Calculations on BaSm₂PdO₅ (P4/mbm) with DFT-PBE yield an average volume per atom of 14.9 A^3/atom. In the lab, it shows a volume of 14.52 Å³/atom (diffraction).
Calculations on Mo2O5 (C2/c) with r2SCAN+U yield an average volume per atom of 15.3 A^3/atom.